Cu3TeS3Cl in R3m, -0.8% biaxial strain in the (0001) plane / SevenNet-0 (machine-learned potential) (remark: without LO-TO splitting) / highest phonon wavenumber at q = 0 (without LO–TO splitting) 319 cm^-1; vs observed: unstrained Cu3TeS3Cl (R3m): highest zone-centre phonon 359 cm⁻¹ (powder, Raman)
NaGa4 in I4/mmm, -2.4% biaxial strain in the (001) plane / PBE / atomic volume 20 Å3/atom; vs observed: unstrained NaGa4 (I4/mmm): volume 20.17 Å³/atom (diffraction)
NbWS4 in P-3m1, -2.25% biaxial strain in the (0001) plane / GFN1-xTB (tight binding) / N(E) within ~0.4 eV of EF 0.503 states/eV per atom
ordered Cs0.25Li0.75FeF3 in Pm / PBE+U / magnetization M 0.0 μB per atom
BN, atomically thin sheet / PBE (remark: without LO-TO splitting) / highest phonon wavenumber at q = 0 (without LO–TO splitting) 1346 cm^-1
Cu4ScGa3O8 in P-3m1 / SevenNet-l3i5 (machine-learned potential) / Voigt–Reuss–Hill shear modulus 50.72 GPa / VRH-averaged elastic modulus E 136.8 GPa / elastic tensor component C11 201.0 GPa / elastic tensor component C12 84.38 GPa / elastic tensor component C13 109.7 GPa / elastic tensor component C33 446.9 GPa
HfNbSi4 in Amm2 / PET-OMat-S (machine-learned potential) / bulk modulus K 140 GPa
MgTl2C2 in P-3m1 / revPBE / ΔEf 1.3 eV atom⁻¹
MnFe2Co in Cmmm, +4.5% biaxial strain in the (100) plane, other dimensions held / PBEsol / N(E) within ~0.2 eV of EF 1.142 states/eV per atom / Fermi velocity averaged over the Fermi surface 2.434 10⁵ m/s / spin polarization P close to the Fermi level 18.24 % / largest single-site spin moment (m_max) 2.514 μB / mean biaxial stress (tension positive) 18.00 GPa
CrReS6 in P4/m / PBEsol / density 4.725 g/cm3 / nearest-neighbor distance averaged over all atoms 2.162 Å / lattice constant a 5.819 Å / unit-cell edge length c 4.468 Å / Cr-site bond length averaged over the 6 nearest neighbours 2.246 Å
CO2 in P6_222, at 9 GPa / PBEsol / calculated smallest valence-to-conduction band gap at the same k-point 6.489 eV
ordered Ta0.5Nb0.5PO5 in Pm / TPSS / harmonic mean of the directional hole effective masses 2.716 m_e
SrAg4PbO4 in C2 / PBE / calculated energy gap 1.8 eV
Cd2ZnSSe2 in Cm, +2% biaxial strain in the (100) plane / r2SCAN / distance from sulfur to the furthest atom in its first coordination sphere 2.590 Å / relative change in the (100) interplanar spacing -2.320 %
TiNbGe2 in Pmm2, on the lattice of TiVGe2 / RPBE / N(E) within ~0.2 eV of EF 0.487 states/eV per atom / Fermi velocity averaged over the Fermi surface 5.380 10⁵ m/s
AgCu2In in F-43m / LDA / N(E) within ~0.2 eV of EF 0.271 states/eV per atom / Fermi velocity averaged over the Fermi surface 12.76 10⁵ m/s
Na5Cl3I2 in C2/m, -1% biaxial strain in the (001) plane / PBE / conduction-band effective mass 0.35 m_e
PbMg4SeTe4 in R3m / LDA / atomic volume 33 Å3/atom
ordered In0.5Ga0.25Al0.25P in P-4m2, +1% biaxial strain in the (001) plane, other dimensions held / r2SCAN / calculated energy gap 1.6 eV; vs observed: unstrained In0.5Ga0.25Al0.25P (alloy, F-43m): band gap 2.25 eV (disordered alloy, at direct-indirect crossover composition)
Sb5AlAs6 in P-4m2, at 6 GPa / r2SCAN / density 5.732 g/cm3 / nearest-neighbor distance averaged over all atoms 2.608 Å / Sb-site bond length averaged over the 4 nearest neighbours 2.693 Å
MgMnSe2 in P-4m2, at 0.5 GPa / PBE / lattice constant a 4.162 Å / unit-cell edge length c 5.889 Å / density 3.861 g/cm3 / nearest-neighbor distance averaged over all atoms 2.534 Å / minimum distance from Se to its nearest neighbors 2.518 Å / distance from selenium to the furthest atom in its first coordination sphere 2.581 Å
Ta2Nb2WC5 in R-3m, +1% biaxial strain in the (0001) plane / r2SCAN / atomic volume 11 Å3/atom
B2 RuAl in Pm-3m, -2% biaxial strain in the (001) plane / r2SCAN+rVV10 / N(E) within ~0.2 eV of EF 0.725 states/eV per atom / Fermi velocity averaged over the Fermi surface 5.952 10⁵ m/s
Ga2SeS in P3m1, +3% uniaxial strain along [1-100], other dimensions held / PBE+D3(BJ) / harmonic mean of the directional hole effective masses 0.284 m_e / strain energy 5.814 meV atom⁻¹ / σ_uniaxial (tensile > 0) 2.828 GPa